[HSE06+D3] C4H2N4S4 [C2/c], at 1.5 GPa: lattice constant a = 9.324 Å, lattice constant b = 4.720 Å, lattice constant c = 17.42 Å, density = 2.062 g/cm³, mean distance to the nearest neighbour = 1.359 Å, shortest distance from H to its first shell of neighbours = 1.082 Å; vs lab value: C4H2N4S4 (C2/c): a = 9.706, b = 4.898, c = 18.008 Å (single crystal, 291 K, single-crystal X-ray diffraction, on the paper's own axes)
[DFT (LDA)] Pd-Mn compound Pd5Mn [Cmmm, no. 65]: net moment = 0.81 μB/atom
[DFT-PBEsol] SrCrO2 [P4/mmm]: largest spin moment on one atom = 2.794 μB
[DFT-r2SCAN] Si7C [Pmm2], on the lattice of Ge7C (remark: doubtful: the gap is so narrow that the bands may be crossed or inverted): calculated band gap = 0.05 eV